Simulation summary

[HSE06 hybrid DFT] monoclinic K₂TeI₆ (P2₁/c): computed energy band gap = 2.18 eV [measured: optical gap 1.38 eV (optical)]
[HSE06 hybrid DFT] orthorhombic NOI (Pnma): computed energy band gap = 2.00 eV